GGA-PBEsol predicts that Sc2GaN3 in Immm, orthorhombic has a Hill-averaged shear modulus GH of 127.0 GPa and a Young's modulus E in the Hill approximation of 317.8 GPa.
GFN1-xTB (tight binding) predicts that wurtzite InN in P6_3mc, hexagonal has a Hill-averaged shear modulus GH of 28.58 GPa, a Young's modulus E in the Hill approximation of 76.27 GPa, a stiffness matrix element C11 of 118.8 GPa, a stiffness matrix element C12 of 56.96 GPa, a stiffness matrix element C13 of 52.33 GPa and a stiffness matrix element C33 of 130.9 GPa. When InN (P63mc) is measured, the C12 is 104 GPa (wurtzite, 300 K). When InN (P63mc) is measured, the C11 is 225 GPa (film, grazing-incidence inelastic x-ray scattering), the C13 is 108 GPa (film, grazing-incidence inelastic x-ray scattering) and the C33 is 265 GPa (film, grazing-incidence inelastic x-ray scattering).
PET-OMAD-S (machine-learned potential) gives In2Al2SbAs3 in R3m a Hill-averaged shear modulus GH of 27.82 GPa, a Young's modulus E in the Hill approximation of 71.22 GPa, a stiffness matrix element C11 of 96.42 GPa, a stiffness matrix element C12 of 34.48 GPa, a stiffness matrix element C13 of 29.42 GPa and a stiffness matrix element C33 of 105.9 GPa.
GGA-PBEsol predicts that ZnGeN2 in R-3m, rhombohedral has a Hill-averaged shear modulus GH of 109.1 GPa, a Young's modulus E in the Hill approximation of 281.1 GPa, a stiffness matrix element C11 of 459.4 GPa, a stiffness matrix element C12 of 127.8 GPa and a stiffness matrix element C13 of 98.96 GPa.
PET-OMat-S (machine-learned potential) predicts that Mg3CdN2I2 in Cmm2, orthorhombic has a Hill-averaged shear modulus GH of 18.97 GPa and a Young's modulus E in the Hill approximation of 50.40 GPa.
MACE-MPA-0 (machine-learned potential) gives Fe5Co2 in Fmmm, orthorhombic a Hill-averaged shear modulus GH of 98.68 GPa, a Young's modulus E in the Hill approximation of 257.2 GPa, a Voigt-Reuss-Hill Poisson ratio ν_VRH of 0.303, a longitudinal wave speed cL in a polycrystal of 6.593 km s⁻¹, a speed of sound (shear waves, polycrystal) of 3.504 km s⁻¹ and a θD from the mean sound velocity of 513.2 K.
MACE-MPA-0 (machine-learned potential) gives TiAlO3 in R3c, rhombohedral a Hill-averaged shear modulus GH of 81.17 GPa, a Young's modulus E in the Hill approximation of 214.1 GPa, a stiffness matrix element C11 of 355.0 GPa, a stiffness matrix element C12 of 187.1 GPa, a stiffness matrix element C13 of 118.8 GPa and a stiffness matrix element C33 of 260.8 GPa.
PET-OMAD-S (machine-learned potential) predicts that tetragonal WO3 in P4/nmm, tetragonal has a Hill-averaged shear modulus GH of 94.71 GPa, a Young's modulus E in the Hill approximation of 240.2 GPa, a stiffness matrix element C11 of 332.7 GPa, a stiffness matrix element C12 of 194.9 GPa, a stiffness matrix element C13 of 92.58 GPa and a stiffness matrix element C33 of 213.8 GPa.
PET-OMat-S (machine-learned potential) gives VNiSi in F-43m, cubic a Hill-averaged shear modulus GH of 72.45 GPa, a Young's modulus E in the Hill approximation of 188.5 GPa, a stiffness matrix element C11 of 237.8 GPa, a stiffness matrix element C12 of 118.1 GPa, a stiffness matrix element C44 of 82.33 GPa and a Voigt-Reuss-Hill Poisson ratio ν_VRH of 0.301.
GGA-PBE gives ordered Si0.5Ge0.5O2 in Cmmm, orthorhombic a Hill-averaged shear modulus GH of 154.9 GPa, a Young's modulus E in the Hill approximation of 379.2 GPa, a Voigt-Reuss-Hill Poisson ratio ν_VRH of 0.224, a longitudinal wave speed cL in a polycrystal of 9.239 km s⁻¹ and a speed of sound (shear waves, polycrystal) of 5.508 km s⁻¹.
MACE-MPA-0 (machine-learned potential) gives cubic perovskite BaZrO3 (initial symmetry R3m) a Hill-averaged shear modulus GH of 85.48 GPa, a Young's modulus E in the Hill approximation of 215.4 GPa, a stiffness matrix element C11 of 285.2 GPa, a stiffness matrix element C12 of 81.89 GPa, a stiffness matrix element C44 of 76.12 GPa and a total-energy difference E − E_Pm-3m of 0.00 meV atom⁻¹. Measurements on it find a shear modulus of 103 GPa (cubic perovskite) and a Young's modulus of 243 GPa.
MACE-MPA-0 (machine-learned potential) predicts that ZrNb3O8 in Pmmm has a Hill-averaged shear modulus GH of 66.31 GPa, a Young's modulus E in the Hill approximation of 180.3 GPa, a Voigt-Reuss-Hill Poisson ratio ν_VRH of 0.359, a longitudinal wave speed cL in a polycrystal of 7.409 km s⁻¹, a speed of sound (shear waves, polycrystal) of 3.471 km s⁻¹ and a θD from the mean sound velocity of 501.0 K.
PET-OMat-S (machine-learned potential) predicts that Fe3Pt2Pd3Mn4 in P2/m, monoclinic (remark: not the ground state) has a Hill-averaged shear modulus GH of 59.66 GPa and a Young's modulus E in the Hill approximation of 151.2 GPa.
GFN1-xTB (tight binding) predicts that Si-I has a Hill-averaged shear modulus GH of 47.01 GPa, a Young's modulus E in the Hill approximation of 118.9 GPa, a stiffness matrix element C11 of 129.3 GPa, a stiffness matrix element C12 of 61.37 GPa, a stiffness matrix element C44 of 58.43 GPa and a Voigt-Reuss-Hill Poisson ratio ν_VRH of 0.264. Measurements on Si (Fd-3m) find a shear modulus of 68.1 GPa (isotropic-solid value), a Young's modulus of 160 GPa (roughly), a C11 of 166 GPa (diamond, single crystal, pure), a C12 of 63.5 GPa (single crystal, fitted to measured unstressed surface wave velocities, acoustic microscopy SAW velocities), a C44 of 79.2 GPa (293 K) and a Poisson's ratio of 0.28 (diamond cubic, 300 K, (100) orientation).
GGA-PBE gives SrCdF4 in R-3m a Hill-averaged shear modulus GH of 27.57 GPa, a Young's modulus E in the Hill approximation of 74.06 GPa, a stiffness matrix element C11 of 113.2 GPa, a stiffness matrix element C12 of 63.52 GPa and a stiffness matrix element C13 of 61.35 GPa.
MACE-MPA-0 (machine-learned potential) gives GdGa2AlO6 in R3 a Hill-averaged shear modulus GH of 65.31 GPa, a Young's modulus E in the Hill approximation of 173.0 GPa, a stiffness matrix element C11 of 294.5 GPa, a stiffness matrix element C12 of 153.1 GPa, a stiffness matrix element C13 of 91.81 GPa and a stiffness matrix element C33 of 241.3 GPa.